DFT results

[PET-OMAD-S (machine-learned potential)] cubic Rb2SiF6 in Fm-3m, -0.5% uniaxial strain along [001]: mean atomic volume = 16.6 Å³/atom
[PBE+D3(BJ)] WMoTe4 in Cm, monoclinic (remark: without LO-TO splitting): highest-frequency Γ mode without LO–TO splitting = 277 1/cm
[PET-OMat-S (machine-learned potential)] Hf2CoPt3Si4 in C222, orthorhombic: bulk modulus B0 = 183 GPa
[PET-OMat-S (machine-learned potential)] gadolinium nickel borocarbide in I4/mmm, tetragonal: ΔHf = -0.52 eV per atom
[r²SCANh] titanium dioxide-II: calculated electronic band gap = 3.92 eV [experimental value: TiO2 (Pbcn): band gap = 3.18 eV (powder, nanostructure, valence-loss EELS and UV-VIS diffuse reflectance)]
[PBEsol] Co3NiSi4 in R3, rhombohedral, -1% biaxial strain in the (0001) plane: lattice parameter along the a axis = 6.153 Å, cell length c = 7.710 Å, mass density = 6.854 g/cc, nearest-neighbor distance averaged over all atoms = 2.293 Å, minimum distance from Si to its nearest neighbors = 2.283 Å, longest Si–neighbour distance in the first coordination sphere = 2.741 Å
[r²SCAN+rVV10] AgP2VSe6 in C2, monoclinic: net magnetic moment μ = 0.20 Bohr magnetons per atom [experimental value: saturation moment per atom = 0.15 μB (isothermal magnetization)]
[PW91] Ba2BiNbO6 in P4/mmm, tetragonal, at 8 GPa: electronic density of states near the Fermi level (within about 0.2 eV) = 0.122 states/eV per atom
[r²SCAN] CZTSe in Amm2, orthorhombic: calculated electronic band gap = 0.00 eV [experimental value: Cu2ZnSnSe4 (I-4): band gap = 1.0 eV]
[GLLB-SC] GeSi3O8 in C2, monoclinic, -0.5% biaxial strain in the (001) plane: calculated direct band gap = 8.087 eV
[PBEsol] RuAl2 in I4/mmm, tetragonal, +2% uniaxial strain along [100]: E(ε) − E(0) = 3.716 meV atom⁻¹, axial stress under uniaxial loading (tensile positive) = 4.442 GPa
[PBE0@PBE] CaAgOF in P4/nmm, tetragonal, on the lattice of PbAgOF: calculated electronic band gap = 1.94 eV